crystal  space group  method  remark  result  measured
HgCd₂Te₂S  Cmc2₁, No. 36  G0W0 with spin-orbit coupling  -  computed VBM–CBM gap 1.1 eV  -
YSc3O6  P21/m  DFT-HSE06  -  computed VBM–CBM gap 4.3 eV  -
InAlO₃  R3c, No. 161  DFT-HSE06  -  computed VBM–CBM gap 4.1 eV  -
Tl3PmSe3  P21/m  DFT-HSE06  4f levels left out  computed minimum direct band gap 1.93 eV; computed SOC-corrected band gap 1.34 eV  -
PbMg2Cl6  P-31m  DFT-r2SCAN  -  crystallographic density Dx 3.21 g/cc; decomposition energy (negative if stable) 52 meV/atom; cohesive energy per atom 3.42 eV/atom  -
Co₃Pd  P6₃/mmc, No. 194  DFT-r2SCAN  -  bulk modulus B0 204 GPa  -
spinel Mg₂GeO₄  -  AFQMC on the volume (with the RPA's size correction)  -  bulk modulus K calculated with AFQMC 180 GPa; AFQMC equilibrium volume 10.04 Å^3/atom; AFQMC volume correction 0.2 %  bulk modulus = 179 GPa (spinel, single crystal, 298 K, adiabatic), volume = 10.01 Å³/atom (diffraction)
Bi₃Se₄  R-3m, No. 166  rev-vdW-DF2  -  formation energy -0.3 eV/atom  formation enthalpy = -204.5 kJ/mol (powder, 298 K, EMF of concentration cells)
In₂O₃ (211) surface  Ima2, No. 46  DFT-r2SCAN  may be polar  surface energy 1.0 J/m²  -
Co₃RuGa₄  Pmmm, No. 47  DFT-r2SCAN  -  computed VBM–CBM gap 0.0 eV  -
YCr2Si2C  P4/mmm  DFT-r2SCAN  -  formation energy -0.5 eV/atom  -
CuNbF₆  P4₂/mcm, No. 132  r²SCAN+rVV10  -  shear modulus 13 GPa; Young's modulus 36 GPa  -